DFT results

Calculations on SiO2 (silica) (space group Fd-3m) (ε_[111] = -2.4%, uniaxial) with DFT (PBEsol) (remark: without LO-TO splitting) yield a highest optical phonon frequency at Γ of 1221 cm^-1. Measurements on unstrained SiO2 (P42/mnm) find a highest zone-centre phonon of 966.2 cm⁻¹ (Raman).
With GFN1-xTB (tight binding), we obtain for GeSi14C (space group P3m1) a calculated bandgap energy of 0.00 eV.
With MACE-MPA-0 (machine-learned potential), we obtain for C15 ZrW2 (biaxial ε∥ = -2.4%, (001) plane) a min. optical phonon freq. at Γ (imag. as negative) of 98.21 cm^-1.
Calculations on CoNi2Al (space group R3m) with DFT (PBE) (remark: doubtful) yield a magnetization M of 0.50 Bohr magnetons per atom.